{"formula": "Fe4O3F5", "sg": "Cmcm", "xc": "DFT-HSE06", "calculated smallest valence-to-conduction band separation at the same k-point [eV]": 1.61}
{"formula": "potassium mercury telluride K2Hg3Te2", "sg": "C2/m", "xc": "r2SCAN+rVV10", "calculated smallest valence-to-conduction band separation at the same k-point [eV]": 0.35, "calculated band gap in the presence of spin-orbit coupling [eV]": 0.18}
{"formula": "SbPO2F6", "sg": "P-1", "xc": "DFT-HSE06", "calculated smallest valence-to-conduction band separation at the same k-point [eV]": 6.96, "calculated band gap in the presence of spin-orbit coupling [eV]": 6.93, "calculated lowest direct energy gap with spin–orbit effects [eV]": 6.96}
{"formula": "CaSO4", "sg": "I41/a", "xc": "DFT-HSE06", "calculated smallest valence-to-conduction band separation at the same k-point [eV]": 8.33, "calculated band gap in the presence of spin-orbit coupling [eV]": 8.25}
{"formula": "ZrTlS2F", "sg": "P2_1/m", "xc": "DFT-HSE06", "calculated smallest valence-to-conduction band separation at the same k-point [eV]": 1.90, "calculated band gap in the presence of spin-orbit coupling [eV]": 1.88, "calculated lowest direct energy gap with spin–orbit effects [eV]": 1.88}
{"formula": "Sr2Sb2O2S3", "sg": "C2/m", "xc": "DFT-HSE06", "calculated smallest valence-to-conduction band separation at the same k-point [eV]": 1.75, "calculated band gap in the presence of spin-orbit coupling [eV]": 1.59, "calculated lowest direct energy gap with spin–orbit effects [eV]": 1.70, "expt.": "Sr2Sb2O2S3 (P21/c): band gap 2.44 eV (powder, diffuse reflectance)"}
{"formula": "Fr2OHCl", "sg": "P2_1/m", "xc": "DFT-HSE06", "calculated smallest valence-to-conduction band separation at the same k-point [eV]": 4.75, "calculated band gap in the presence of spin-orbit coupling [eV]": 4.40, "calculated lowest direct energy gap with spin–orbit effects [eV]": 4.64}
{"formula": "palladium dioxide (PdO2)", "sg": "P-3m1", "xc": "DFT-HSE06", "calculated smallest valence-to-conduction band separation at the same k-point [eV]": 2.88, "calculated band gap in the presence of spin-orbit coupling [eV]": 2.46}
{"formula": "C16H28N2O5", "sg": "P1", "xc": "r2SCAN+rVV10", "calculated smallest valence-to-conduction band separation at the same k-point [eV]": 4.12}
{"formula": "BaYbCN2Cl2", "sg": "Cm", "xc": "DFT-HSE06", "calculated smallest valence-to-conduction band separation at the same k-point [eV]": 2.84, "calculated band gap in the presence of spin-orbit coupling [eV]": 2.17, "calculated lowest direct energy gap with spin–orbit effects [eV]": 2.22}
{"formula": "Y2CrO6", "sg": "I-42m", "xc": "DFT-HSE06", "calculated smallest valence-to-conduction band separation at the same k-point [eV]": 3.96, "calculated band gap in the presence of spin-orbit coupling [eV]": 3.69}
{"formula": "BaW2O12P2", "sg": "P2_1/c", "xc": "DFT-HSE06", "calculated smallest valence-to-conduction band separation at the same k-point [eV]": 5.39, "calculated band gap in the presence of spin-orbit coupling [eV]": 5.28, "calculated lowest direct energy gap with spin–orbit effects [eV]": 5.33}
{"formula": "triuranium octoxide (U3O8)", "sg": "Cmcm", "xc": "DFT-HSE06", "calculated smallest valence-to-conduction band separation at the same k-point [eV]": 2.97}
{"formula": "barium bismuth magnesium fluoride BaBiMgF7", "sg": "P2_1/c", "xc": "DFT-HSE06", "calculated smallest valence-to-conduction band separation at the same k-point [eV]": 6.94, "calculated band gap in the presence of spin-orbit coupling [eV]": 5.91, "calculated lowest direct energy gap with spin–orbit effects [eV]": 5.92}
{"formula": "Al3O7P", "sg": "R3m", "xc": "GW (G₀W₀@r2SCAN)", "calculated smallest valence-to-conduction band separation at the same k-point [eV]": 9.09, "Z(VBM)": 0.82, "quasi-particle pole strength at the conduction band bottom": 0.87}
{"formula": "lanthanum copper cobalt oxide La2CuCoO6", "sg": "P2_1/c", "xc": "r2SCAN+U", "calculated smallest valence-to-conduction band separation at the same k-point [eV]": 1.06}
{"formula": "beryllium vanadium fluoride BeVF4", "sg": "Cmcm", "xc": "DFT-HSE06", "calculated smallest valence-to-conduction band separation at the same k-point [eV]": 4.63}
{"formula": "copper gallium bromide CuGaBr4", "sg": "P-42c", "xc": "DFT-HSE06", "calculated smallest valence-to-conduction band separation at the same k-point [eV]": 3.31, "calculated band gap in the presence of spin-orbit coupling [eV]": 3.30}
{"formula": "strontium zirconium titanium oxide Sr3ZrTi2O9", "sg": "P-3m1", "xc": "DFT-HSE06", "calculated smallest valence-to-conduction band separation at the same k-point [eV]": 3.94, "calculated band gap in the presence of spin-orbit coupling [eV]": 3.71}
{"formula": "Pb2NaSbBr8", "sg": "P2/m", "xc": "DFT-HSE06", "calculated smallest valence-to-conduction band separation at the same k-point [eV]": 3.03, "calculated band gap in the presence of spin-orbit coupling [eV]": 2.16, "calculated lowest direct energy gap with spin–orbit effects [eV]": 2.66}
{"formula": "Ca3CrTa3N8", "sg": "R-3m", "xc": "DFT-HSE06", "calculated smallest valence-to-conduction band separation at the same k-point [eV]": 1.17}
{"formula": "Rb2ZrP2O8", "sg": "P-3", "xc": "DFT-r2SCAN", "calculated smallest valence-to-conduction band separation at the same k-point [eV]": 5.22}
{"formula": "mercury cadmium selenide HgCd4Se5", "sg": "P3m1", "xc": "DFT-HSE06", "calculated smallest valence-to-conduction band separation at the same k-point [eV]": 0.94, "calculated band gap in the presence of spin-orbit coupling [eV]": 0.82, "calculated lowest direct energy gap with spin–orbit effects [eV]": 0.82}
{"formula": "MnMgBi2S4Cl2", "sg": "C2/m", "xc": "DFT-HSE06", "calculated smallest valence-to-conduction band separation at the same k-point [eV]": 2.49, "calculated band gap in the presence of spin-orbit coupling [eV]": 1.90}
{"formula": "In6Br5Cl", "sg": "Immm", "xc": "DFT-HSE06", "calculated smallest valence-to-conduction band separation at the same k-point [eV]": 1.43, "calculated band gap in the presence of spin-orbit coupling [eV]": 1.33}
{"formula": "thallium neodymium neptunium sulfide Tl3Nd3NpS8", "sg": "R-3m", "xc": "DFT-HSE06", "remark": "4f levels left out", "calculated smallest valence-to-conduction band separation at the same k-point [eV]": 1.93}
{"formula": "thallium nickel indium fluoride Tl2NiInF6", "sg": "Fm-3m", "xc": "DFT-HSE06", "calculated smallest valence-to-conduction band separation at the same k-point [eV]": 2.45, "calculated band gap in the presence of spin-orbit coupling [eV]": 0.91}
{"formula": "Li2ZrS3", "sg": "C2/m", "xc": "DFT-HSE06", "calculated smallest valence-to-conduction band separation at the same k-point [eV]": 2.36, "calculated band gap in the presence of spin-orbit coupling [eV]": 2.29}
{"formula": "Ba3Mo2O18P4", "sg": "P-1", "xc": "DFT-HSE06", "calculated smallest valence-to-conduction band separation at the same k-point [eV]": 2.83}
{"formula": "Ba2ZnBiSb", "sg": "P21/m", "xc": "DFT-HSE06", "calculated smallest valence-to-conduction band separation at the same k-point [eV]": 0.32, "calculated band gap in the presence of spin-orbit coupling [eV]": 0.00}
{"formula": "rubidium sodium titanium fluoride RbNaTiF6", "sg": "P312", "xc": "DFT-HSE06", "calculated smallest valence-to-conduction band separation at the same k-point [eV]": 7.32, "calculated band gap in the presence of spin-orbit coupling [eV]": 7.31}
{"formula": "rubidium scandium chromium sulfide Rb3ScCr2S6", "sg": "C2/m", "xc": "DFT-HSE06", "calculated smallest valence-to-conduction band separation at the same k-point [eV]": 2.80}